Calculated properties

Compound  Space group  System  Functional  Remark  Result  lab value
BaSnF6  R-3m  +2% uniaxial strain along [11-20]  HSE06  -  average volume per atom 15.6 A^3/atom  -
Sc2InN3  P21/m  -  r²SCAN  -  polycrystalline shear modulus in the Voigt-Reuss-Hill approximation 130.3 GPa; E_VRH 321.9 GPa; Voigt-Reuss-Hill Poisson ratio ν_VRH 0.235; isotropic aggregate VP 8.091 km/s; isotropic aggregate VS 4.760 km/s  -
Li2CdSiSe2STe  Cm  -  LDA  doubtful: it includes the strain energy of another functional's geometry  ΔHf -0.77 eV atom⁻¹  -
InAlSe3  C2/m  at 1.5 GPa  HSE06+D3(BJ)  -  theoretical band gap Eg 1.40 eV  -
CaSbO2Cl  P21/m  -2% (001) biaxial strain  DD-r2SCANH+SOC  -  theoretical band gap Eg 5.42 eV  -
Ag3Sb  Pmmn  +2.25% (010) biaxial strain  PET-OMat-S (machine-learned potential)  without LO-TO splitting  ω_max(Γ) 140 cm-1  -
W4Ti3  R3m  -  r²SCAN  -  ρ(300 K) 32.5 μΩ-cm  -
Zr2Al  P-62m  -  PET-MAD-S 1.6 (machine-learned potential)  -  ΔHf -0.21 eV atom⁻¹  -
rhombohedral Ca3SiO5  R3m  -2.4% biaxial strain in the (10-10) plane  rigid-ion Morse (force field)  without LO-TO splitting  ω_max(Γ) 1002 cm-1  -
AgScSe2  I-42d  -  HSE06  -  effective mass of electrons 0.93 m_e  -
YPtAu2  I4/mmm  -  HSE06  -  D(E) averaged from about 0.2 eV below to about 0.2 eV above EF 0.297 states/eV per atom; mean Fermi speed 7.435 10⁵ m/s  -
CaLu2S3  P-3m1  -  LDA  -  D(E) averaged from about 0.2 eV below to about 0.2 eV above EF 0.305 states/eV per atom  -
BaZnOSe  P63mc  -  DD-r2SCANH+SOC  -  theoretical smallest valence-to-conduction band gap at the same k-point 3.667 eV  -
Na2CdSe2  P3m1  -  r²SCAN  -  average volume per atom 25.0 A^3/atom  -
CuIn2PSe2  I-4m2  -  PET-OMAD-S (machine-learned potential)  -  average volume per atom 24.5 A^3/atom  -
ordered Sr0.5Ca0.5Cd  Fm-3m  same cell size and shape as SrCaAg2  GGA-PBEsol  without LO-TO splitting  ω_max(Γ) 175 cm-1  -
ordered Mg2Si0.5Ge0.5  R-3m  -  HSE06  -  theoretical smallest valence-to-conduction band gap at the same k-point 1.353 eV  -
SrBi2O6  P-31m  -  WC  doubtful: it includes the strain energy of another functional's geometry  ΔHf -1.41 eV atom⁻¹  -
CaMg2Au2  I4/mmm  -  HSE06  -  average volume per atom 22.7 A^3/atom  -
ordered IrBiTe0.25Se0.75  R3  -  PET-OMAD-S (machine-learned potential)  -  polycrystalline shear modulus in the Voigt-Reuss-Hill approximation 69.84 GPa; E_VRH 176.6 GPa; c11 218.0 GPa; c12 81.81 GPa; c13 81.00 GPa; c33 201.4 GPa  -
Al4GeSb2Te  I-42m  -  MS0  -  harmonic mean of the directional hole effective masses 0.237 m_e  -
Cu2Sn3  P-3m1  -  HSE03  -  D(E) averaged from about 0.2 eV below to about 0.2 eV above EF 0.392 states/eV per atom  -
Sc6SiGeC2  Fm-3m  -  mBEEF  -  average volume per atom 17.5 A^3/atom  -
TeSe3O8  Pm  -  SevenNet-0+D3(BJ) (machine-learned potential)  -  ΔHf -0.84 eV atom⁻¹  -
BaSrMgAs2  Cmc21  -  GGA-PBEsol  -  average volume per atom 29.6 A^3/atom  -
LuBrI2  P21/m  -  mTASK  -  theoretical band gap Eg 4.10 eV  -
yttrium fluoroselenide  P63/mmc  -  r²SCAN  -  lattice parameter a 3.979 Å; c-axis length 8.002 Å; crystallographic density Dx 5.656 g/cc; average distance from each atom to its closest neighbor 2.547 Å  -
CdIn2GeSbAs3  Cm  +0.75% uniaxial deformation along [010]  B3LYP+SOC  -  strain-induced change in total energy 0.336 meV/atom; uniaxial stress σ (positive in tension) 0.475 GPa  -
Mg2ZnCd2S2Te3  Cm  -  DD-r2SCANH  -  theoretical band gap Eg 2.15 eV  -
CaSnO3  R-3  -3% uniaxial strain along [11-20]  r²SCAN  -  average volume per atom 13.3 A^3/atom  unstrained CaSnO3 (R-3): volume = 13.29 Å³/atom (diffraction)
NbVS5  Pnma  -  PET-OMAD-S (machine-learned potential)  -  lowest Γ-point phonon frequency excluding acoustic modes (imaginary reported as negative) -43.55 cm-1  -
RbCa2Cl5  Immm  -  r²SCAN  -  average volume per atom 27.2 A^3/atom  -